DFT results

1. cubic Co2LiGe (space group #225): LDA (VWN) calculated band-gap energy 0.00 eV
2. α-lithium oxide: DFT (LDA) calculated band-gap energy 4.96 eV [expt.: band gap = 8.0 eV (single crystal)]
3. cubic MgSe2 (space group #205), constrained to the MgTe2 lattice: HSE06@PBE calculated band-gap energy 2.27 eV
4. Mg3NF3 (space group Pm-3m), -1.2% biaxial strain in the (111) plane: DFT (LDA) calculated band-gap energy 3.92 eV
5. gallium arsenide, biaxially strained by -4.5% in the (001) plane, cell otherwise fixed: HSE06@PBE calculated band-gap energy 1.63 eV [expt.: unstrained GaAs (ZnS type, F-43m): band gap = 1.35 eV (298 K)]
6. GaInN2 (space group R-3m): DFT (r2SCAN) calculated band-gap energy 1.04 eV [expt.: In0.5Ga0.5N (alloy, wurtzite, P63mc): band gap = 1.75 eV (film, 295 K, optical absorption)]
7. tetragonal B2AlAs3 (space group #119): PBE0 calculated band-gap energy 2.00 eV
8. AlB2-type niobium diboride (space group #191), at a pressure of 6 GPa: rev-vdW-DF2 calculated band-gap energy 0.00 eV [expt.: NbB2 (P6/mmm) at ambient pressure: band gap = 0 eV (a metal, no gap)]
9. tetragonal Al2InP2As (space group #119): hybrid DFT (HSE06) calculated band-gap energy 2.25 eV
10. tetragonal NbTiCN (space group #109): DFT (PBEsol) calculated band-gap energy 0.00 eV
11. zincblende silicon carbide, -2.4% strain applied along the [110] axis: PBE0 calculated band-gap energy 2.92 eV [expt.: unstrained SiC (3C, F-43m): band gap = 2.23 eV (300 K)]
12. gamma-titanium aluminide (space group #123), biaxial ε_∥ = +1.5%, (001) plane: optB88-vdW calculated band-gap energy 0.00 eV [expt.: unstrained TiAl (phase not stated): band gap = 0 eV (metallic, no gap)]